Simulation summary

Within GGA-PBE, hexagonal CoTiSi (P$\bar{6}$2m) (biaxially strained by +0.5% in the (0001) plane) is found to have a cell parameter a of 6.054 Å, a lattice parameter c of 3.697 Å, a ρ$_{calc}$ of 5.727 g/cc, an average nearest-neighbor distance of 2.421 Å, a shortest Si nearest-neighbour distance of 2.340 Å and a maximum distance from Si to its first-shell neighbors of 2.619 Å. Within HSE06@PBE, trigonal PtSn$_{2}$S$_{5}$Se (P3m1) (ε_[0001] = -0.5%, uniaxial) is found to have a calculated minimum vertical band gap of 2.017 eV. trigonal titanium disulfide (P$\bar{3}$m1) (biaxially strained by +3% in the (0001) plane) was studied in PBE+D3(BJ), where its strain along the (0001) plane normal equals -1.175 %. cubic BTO (Pm$\bar{3}$m) was studied in PET-OMAD-S+D3(BJ) (machine-learned potential) (remark: without LO-TO splitting), where its highest-frequency Γ mode without LO–TO splitting equals 467 cm-1. In the lab, BaTiO3 (tetragonal perovskite, P4mm) shows a highest zone-centre phonon of 520 cm⁻¹ (powder, 300 K, Raman spectroscopy). Within GGA-PBE, Mg4SeTe3 (P3m1) (+1.5% biaxial strain in the (0001) plane) is found to have a strain along the (0001) plane normal of -1.301 %. tetragonal Ni$_{12}$PdCoMn$_{2}$ (I4/mmm) was studied in PET-OMat-S (machine-learned potential) (remark: without LO-TO splitting), where its highest-frequency Γ mode without LO–TO splitting equals 290 cm-1. Within r2SCAN+rVV10, trigonal ordered HfSe$_{1.5}$Te$_{0.5}$ (P$\bar{3}$m1) (ordered, space group P$\bar{3}$m1, 25% unlike pairs) (remark: doubtful: it includes the strain energy of another functional's geometry) is found to have an E$_{f}$ of -1.39 eV atom⁻¹. Within GGA-PBE, BaCaTi₂O₆ (Amm2) is found to have an average volume per atom of 12.7 Å³ per atom. tetragonal ordered Sn$_{0.5}$Ge$_{0.5}$Se (P4/mmm) was studied in GGA-PBEsol, where its ρ$_{calc}$ equals 6.059 g/cc, its average nearest-neighbor distance equals 2.881 Å, its cell parameter a equals 4.075 Å, its lattice parameter c equals 5.766 Å and its ⟨d$_{NN}$⟩ (Se site, 6-fold coordination) equals 2.882 Å. HfW4C5 (R-3m) was studied in GGA-PBE, where its calculated energy band gap equals 0.00 eV. Within AM05, orthorhombic InSc$_{6}$N$_{7}$ (Immm) (ε_[010] = -1.5%, uniaxial) (remark: doubtful: the gap is so narrow that the bands may be inverted) is found to have a hole effective mass (harmonic mean over directions) of 0.398 m_e. Within GGA-PBEsol, cubic PbHfO3 (Pm-3m) is found to have a Voigt–Reuss–Hill shear modulus of 92.80 GPa, a VRH Young's modulus of 237.8 GPa, a c$_{11}$ of 357.7 GPa, a c$_{12}$ of 93.18 GPa and a c$_{44}$ of 72.97 GPa.